When NbWS3Se [#156] (biaxial ε∥ = +2%, (0001) plane) is calculated with optB88-vdW, the DOS near EF (about ±0.2 eV) is 0.471 states/eV per atom.
We ran WC on B35 iron monogermanide (shear strain of +1.2% between the [0001] and [1-100] directions) and found that its DOS near EF (about ±0.2 eV) is 0.752 states/eV per atom, its spin polarization around the Fermi energy is -55.70 % and its largest local spin magnetic moment μ_spin is 1.349 μB. When unstrained FeGe (P6/mmm) is measured, the ordered moment is 1.7 μB (for Fe, roughly).